DFT results

SiC (P-4m2), -0.5% biaxial strain in the (001) plane | GFN1-xTB (tight binding) | atomic volume 11 Å3/atom [experiment: unstrained SiC (R3m): volume 10.36 Å³/atom (diffraction)]